Computed values

r2SCAN+D4 gives BaSrAgAuO<sub>4</sub> [No. 2] (remark: doubtful) a ⟨ε<sub>∞</sub>⟩ of 7.226 and a long-wavelength index of refraction (isotropic average) of 2.688.

GGA-PBEsol gives alpha-Ti [No. 194] (-0.5% axial strain in the [11-20] direction) an atomic volume of 17 Å^3/atom. Measurements on unstrained Ti (P63/mmc) find a volume of 17.66 Å³/atom (diffraction).

PET-OMAD-S (machine-learned potential) gives ordered Mo<sub>0.5</sub>W<sub>1.5</sub>Ta [No. 35] an atomic volume of 16 Å^3/atom.

r2SCAN+SOC predicts that ordered Ir<sub>3</sub>Si<sub>0.5</sub>Ge<sub>0.5</sub> [No. 121] (under uniaxial strain of +2.25% in the [001] direction, other dimensions fixed) has a density of electronic states g(E) within roughly 0.2 eV on either side of the Fermi level of 0.554 states/eV per atom, an E<sub>strain</sub> of 10.76 meV per atom and a uniaxial normal stress (compression negative) of 10.60 GPa.

LDA (VWN) predicts that WSTe [No. 164] ((0001) biaxial strain, ε<sub>∥</sub> = +2.4%, ε<sub>⊥</sub> = 0) has a computed band gap of 0.2 eV.

r²SCAN predicts that ordered In<sub>0.6</sub>Al<sub>0.4</sub>As [No. 160] (+4.5% axial strain in the [0001] direction) has an a-axis length of 4.158 Å, a lattice parameter c of 53.83 Å, a density ρ of 4.779 g/cm3, a ⟨d<sub>NN</sub>⟩ of 2.571 Å, a smallest first-neighbour distance of aluminum of 2.508 Å and a longest Al–X distance (X = first-shell neighbor) of 2.538 Å.

GGA-PBEsol predicts that InAl<sub>2</sub>NAs<sub>2</sub> [No. 119] (+1% (001) biaxial strain) has an E<sub>strain</sub> of 1.463 meV per atom and an avg. in-plane stress (+ = tension) of 1.267 GPa.

PET-MAD-S 1.6+D3(BJ) (machine-learned potential) gives ordered In<sub>0.5</sub>Ga<sub>0.5</sub>S<sub>0.5</sub>Se<sub>0.5</sub> [No. 186] (remark: without LO-TO splitting) an ω<sub>max</sub>(Γ) of 311 cm^-1.